DFT results

Crystal, Symmetry, System, Theory, Volume [Å³ per atom], measured
nickel oxide, #166, uniaxial strain ∥ [1-100]: -3%, mBEEF, 9.0, unstrained NiO (Fm-3m): volume = 9.11 Å³/atom (diffraction)